Computed values

We ran PET-OMat-S (machine-learned potential) on Ni8Al2P in Immm and found that its formation energy per atom is -0.42 eV/atom.
When SnZn6 in R-3m, rhombohedral is calculated with PET-OMat-S (machine-learned potential), the lowest zone-centre optic mode frequency (negative when imaginary) is 32.64 cm^-1.
When HgI in F-43m (at 0.5 GPa) is calculated with mTASK, the mean density of states in a window of roughly ±0.2 eV centred on EF is 0.811 states/eV per atom and the average vF is 3.590 10⁵ m/s.
We ran rVV10 on C7H5NO5 in P-1 and found that its mean atomic volume is 9.6 Å^3/atom. As measured, C7H5NO5 (P-1) has a volume of 9.91 Å³/atom (120 K, diffraction).
When Heusler InPd2Mn is calculated with LDA (VWN), the magnetic moment per atom is 1.04 μB per atom.
When InCuSe2 in R3m, rhombohedral is calculated with HSE06, the mean density of states in a window of roughly ±0.4 eV centred on EF is 0.062 states/eV per atom.
We ran PBEsol on ScGaWO6 in P-31c (remark: doubtful) and found that its harmonic mean of the directional hole effective masses is 2.819 m_0.
We ran MS-PBEl on Ga3RuMn2 in P4/mmm, tetragonal and found that its mean density of states in a window of roughly ±0.4 eV centred on EF is 0.572 states/eV per atom and its highest spin magnetic moment among all atomic sites is 3.408 μB.
When Pd2Ta in Immm, orthorhombic is calculated with r2SCAN, the mean density of states in a window of roughly ±0.2 eV centred on EF is 0.557 states/eV per atom, the average vF is 5.415 10⁵ m/s, the polycrystalline shear modulus in the Voigt-Reuss-Hill approximation is 78.56 GPa, the VRH Young's modulus is 211.0 GPa, the Poisson's ratio (Voigt–Reuss–Hill average) is 0.343 and the polycrystalline longitudinal sound velocity is 4.840 km s⁻¹.
We ran SevenNet-0 (machine-learned potential) on AlGeTaO6 in P42nm, tetragonal and found that its polycrystalline shear modulus in the Voigt-Reuss-Hill approximation is 113.8 GPa, its VRH Young's modulus is 289.1 GPa, its C11 is 290.6 GPa, its C12 is 161.5 GPa, its C13 is 144.4 GPa and its C33 is 427.1 GPa.
We ran r2SCAN on CoPbNaH6 in Cm, monoclinic and found that its formation energy per atom is -0.02 eV/atom.
When La2Ru3CoZn4 in P-4m2 is calculated with PBEsol (remark: doubtful), the electron spin polarization in an energy window around EF is -28.66 %.
We ran PET-OMAD-S+D3(BJ) (machine-learned potential) on P4S9 in P21/c, monoclinic (uniaxial [100] strain of +2%) and found that its mean atomic volume is 22.2 Å^3/atom. As measured, unstrained P4S9 (P21/c) has a volume of 25.03 Å³/atom (diffraction).
We ran PBEsol on InHf2C MAX phase (uniaxial [1-100] strain of -3%) and found that its mean atomic volume is 16.9 Å^3/atom.
When Sn2Pb2SSe3 in P3m1 (at 4.5 GPa) is calculated with PBE0, the calculated minimum direct band gap is 1.547 eV.
When W4Se5O3 in Cm is calculated with r2SCAN+D3(BJ), the effective mass of electrons is 0.50 m_0.